DFT results

## trigonal Mo3TiN4 [P-3m1], biaxially strained by +2% in the (0001) plane
LDA results
a: 2.867 Å
c-axis lattice parameter: 10.98 Å
ρ: 8.326 g cm⁻³
mean nearest-neighbour (NN) spacing: 2.140 Å
smallest first-neighbour distance of titanium: 2.156 Å
longest Ti–neighbour distance in the first coordination sphere: 2.156 Å

## orthorhombic SnNiAg2 [Pmn21], biaxially strained by -0.8% in the (010) plane
PBEsol results
a: 4.520 Å
b-axis lattice constant: 4.885 Å
c-axis lattice parameter: 5.815 Å
ρ: 10.17 g cm⁻³
mean nearest-neighbour (NN) spacing: 2.744 Å
smallest first-neighbour distance of silver: 2.745 Å

## orthorhombic ordered In0.5Al0.5As0.25Sb0.75 [Pmm2], biaxially strained by -0.8% in the (100) plane
PBEsol results
a: 4.430 Å
b-axis lattice constant: 4.390 Å
c-axis lattice parameter: 12.27 Å
ρ: 5.038 g cm⁻³
mean nearest-neighbour (NN) spacing: 2.642 Å
smallest first-neighbour distance of indium: 2.657 Å

## tetragonal CoMoZrSi2 [I-4m2], biaxially strained by +1% in the (001) plane
PBEsol results
a: 3.782 Å
c-axis lattice parameter: 10.48 Å
ρ: 6.694 g cm⁻³
mean nearest-neighbour (NN) spacing: 2.462 Å
smallest first-neighbour distance of zirconium: 2.912 Å
longest Zr–neighbour distance in the first coordination sphere: 3.232 Å

## Ba3Cr4O9 [R-3]
PBE+U results
a: 5.647 Å
c-axis lattice parameter: 23.14 Å

## tetragonal Zr2LaKO6 [I-42m]
r²SCAN results
a: 5.746 Å
c-axis lattice parameter: 8.416 Å
ρ: 5.455 g cm⁻³
mean nearest-neighbour (NN) spacing: 2.203 Å
smallest first-neighbour distance of zirconium: 2.099 Å
longest Zr–neighbour distance in the first coordination sphere: 2.104 Å

## W3ReS8 [Pmm2], +1.2% uniaxial strain along [001]
PBE+D3(BJ) results
a: 3.135 Å
b-axis lattice constant: 12.09 Å
c-axis lattice parameter: 5.524 Å
ρ: 7.882 g cm⁻³
mean nearest-neighbour (NN) spacing: 2.399 Å
smallest first-neighbour distance of sulfur: 2.376 Å

## tetragonal CrHf3C2N2 [P4mm], biaxially strained by +0.5% in the (001) plane
PBE results
a: 3.234 Å
c-axis lattice parameter: 8.959 Å
ρ: 11.33 g cm⁻³
mean nearest-neighbour (NN) spacing: 2.169 Å
smallest first-neighbour distance of carbon: 2.093 Å
longest C–neighbour distance in the first coordination sphere: 2.400 Å

## hexagonal copper(II) oxide [P63/mmc]
PBE+D3(BJ) results
a: 3.205 Å
c-axis lattice parameter: 17.00 Å
ρ: 5.242 g cm⁻³
mean nearest-neighbour (NN) spacing: 1.851 Å
smallest first-neighbour distance of oxygen: 1.850 Å
longest O–neighbour distance in the first coordination sphere: 1.851 Å
experiment: CuO (C2/c): density 6.5 g/cm³ (298 K)

## AuSbO2 [R-3m]
PBE results
a: 3.651 Å
c-axis lattice parameter: 18.44 Å
ρ: 8.208 g cm⁻³
mean nearest-neighbour (NN) spacing: 2.114 Å

## hexagonal Co13Y2TmC2 [P6/mmm]
PBE results
a: 4.965 Å
c-axis lattice parameter: 10.59 Å

## hexagonal mercuric sulfide [P63mc], biaxially strained by +2.25% in the (0001) plane
PBEsol results
a: 4.259 Å
c-axis lattice parameter: 13.32 Å
ρ: 7.385 g cm⁻³
mean nearest-neighbour (NN) spacing: 2.572 Å
smallest first-neighbour distance of mercury: 2.572 Å
longest Hg–neighbour distance in the first coordination sphere: 2.576 Å
experiment: unstrained HgS (P3121): density 8.09 g/cm³ (vermilion)

## orthorhombic Al6Pt2NiRu3 [Cmmm]
r²SCAN results
a: 4.271 Å
b-axis lattice constant: 12.83 Å
c-axis lattice parameter: 5.847 Å
ρ: 9.474 g cm⁻³
mean nearest-neighbour (NN) spacing: 2.553 Å

## monoclinic VAl2Fe3O8 [C2/m]
PBE+U results
a: 10.15 Å
b-axis lattice constant: 5.886 Å
c-axis lattice parameter: 6.014 Å
β (conventional cell): 124.4 degrees

## trigonal Mn2K2Sb2O7 [P-3m1]
PBE+U results
a: 6.023 Å
c-axis lattice parameter: 8.324 Å

## orthorhombic VScSi2 [Pmma]
PBE results
a: 4.165 Å
b-axis lattice constant: 7.074 Å
c-axis lattice parameter: 4.148 Å
ρ: 4.132 g cm⁻³
mean nearest-neighbour (NN) spacing: 2.602 Å
smallest first-neighbour distance of vanadium: 2.551 Å

## hexagonal YSeH [P-6m2], biaxially strained by +1.5% in the (0001) plane
PBE results
a: 3.901 Å
c-axis lattice parameter: 3.895 Å
ρ: 5.462 g cm⁻³
mean nearest-neighbour (NN) spacing: 2.494 Å
smallest first-neighbour distance of yttrium: 2.252 Å
longest Y–neighbour distance in the first coordination sphere: 2.252 Å
experiment: unstrained YSeH (P-6m2): a = 3.833 Å

## Sb2STe2, two-dimensional crystal
PBE results
a: 4.185 Å
mean nearest-neighbour (NN) spacing: 2.922 Å
vertical height h between the lowest and highest atoms: 7.154 Å

## B4 magnesia
PBEsol results
a: 3.301 Å
c-axis lattice parameter: 5.016 Å
ρ: 2.828 g cm⁻³
mean nearest-neighbour (NN) spacing: 1.974 Å
smallest first-neighbour distance of magnesium: 1.974 Å
longest Mg–neighbour distance in the first coordination sphere: 1.992 Å
experiment: MgO (periclase, Fm-3m): density 3.6 g/cm³ (298 K)

## hexagonal NbTa2N3 [P-6m2]
PBEsol results
a: 2.895 Å
c-axis lattice parameter: 17.53 Å
ρ: 12.97 g cm⁻³
mean nearest-neighbour (NN) spacing: 2.212 Å

## triclinic ordered Rb0.5K0.5AsF6 [P-1], biaxially strained by -0.8% in the (001) plane
PBEsol results
a: 4.960 Å
b-axis lattice constant: 4.963 Å
c-axis lattice parameter: 10.05 Å
ρ: 3.478 g cm⁻³
mean nearest-neighbour (NN) spacing: 1.900 Å
smallest first-neighbour distance of arsenic: 1.750 Å

## ZrMoNi6 [Pmm2]
PBE results
a: 4.238 Å
b-axis lattice constant: 5.162 Å
c-axis lattice parameter: 4.580 Å
ρ: 8.940 g cm⁻³
mean nearest-neighbour (NN) spacing: 2.500 Å

## orthorhombic CuCoGeSi [Pmc21], uniaxially strained by -1.2% along [010]
PBEsol results
a: 3.429 Å
b-axis lattice constant: 5.662 Å
c-axis lattice parameter: 5.299 Å
ρ: 7.205 g cm⁻³
mean nearest-neighbour (NN) spacing: 2.305 Å
smallest first-neighbour distance of germanium: 2.332 Å

## trigonal Si6Ge5Sn [P3m1]
PBEsol results
a: 3.972 Å
c-axis lattice parameter: 19.50 Å
ρ: 4.054 g cm⁻³
mean nearest-neighbour (NN) spacing: 2.401 Å

## hexagonal-diamond germanium [P63/mmc], biaxially strained by +3.6% in the (0001) plane
PBEsol results
a: 4.151 Å
c-axis lattice parameter: 6.537 Å
ρ: 4.946 g cm⁻³
mean nearest-neighbour (NN) spacing: 2.486 Å
smallest first-neighbour distance of germanium: 2.486 Å
longest Ge–neighbour distance in the first coordination sphere: 2.521 Å
experiment: Ge (P63/mmc): a = 3.986, c = 6.577 Å (nanostructure, synchrotron X-ray diffraction); unstrained Ge (diamond, Fd-3m): density 5.3 g/cm³ (300 K)

## tetragonal NaGe5 [P-421m], uniaxially strained by -1% along [110]
r²SCAN results
a: 5.593 Å
c-axis lattice parameter: 7.868 Å
ρ: 5.212 g cm⁻³
mean nearest-neighbour (NN) spacing: 2.534 Å
smallest first-neighbour distance of sodium: 2.734 Å
longest Na–neighbour distance in the first coordination sphere: 3.270 Å

## Cs4HfSnCl12 [R-3m], +1.5% biaxial strain in the (10-10) plane
PBEsol results
a: 7.286 Å
c-axis lattice parameter: 36.34 Å
ρ: 3.695 g cm⁻³
mean nearest-neighbour (NN) spacing: 2.712 Å
smallest first-neighbour distance of tin: 2.448 Å
longest Sn–neighbour distance in the first coordination sphere: 2.453 Å

## TaNb7N8 [Fmm2], -2% uniaxial strain along [001]
PBEsol results
a: 5.906 Å
b-axis lattice constant: 11.46 Å
c-axis lattice parameter: 9.956 Å
ρ: 9.299 g cm⁻³
mean nearest-neighbour (NN) spacing: 2.197 Å
smallest first-neighbour distance of niobium: 2.194 Å

## orthorhombic AsNbO4 [Pna21], uniaxially strained by +2.4% along [001]
PBEsol results
a: 5.432 Å
b-axis lattice constant: 4.873 Å
c-axis lattice parameter: 12.10 Å
ρ: 4.808 g cm⁻³
mean nearest-neighbour (NN) spacing: 1.859 Å
smallest first-neighbour distance of niobium: 1.849 Å

## cubic CoHfSi [F-43m], under 16 GPa
PBE results
a: 5.621 Å
ρ: 9.932 g cm⁻³
mean nearest-neighbour (NN) spacing: 2.434 Å
average of the 8 shortest interatomic distances from the Co site: 2.434 Å

## cubic barium tin oxide [Pm-3m], biaxially strained by +3% in the (111) plane
r²SCAN results
a: 4.197 Å
ρ: 6.840 g cm⁻³
mean nearest-neighbour (NN) spacing: 2.263 Å
smallest first-neighbour distance of tin: 2.098 Å
longest Sn–neighbour distance in the first coordination sphere: 2.098 Å
lattice strain Δd/d_0 of the (111) planes: -1.627 %
experiment: unstrained BaSnO3 (cubic, Pm-3m): a = 4.116 Å, density 7.24 g/cm³ (298 K)

## trigonal Ge2SbInTe5 [P3m1]
rVV10 results
a: 4.343 Å
c-axis lattice parameter: 17.11 Å
ρ: 6.062 g cm⁻³
mean nearest-neighbour (NN) spacing: 3.011 Å
experiment: Ge2SbInTe5 (trigonal, P-3m1): density 6.4356 g/cm³ (X-ray density from lattice parameters)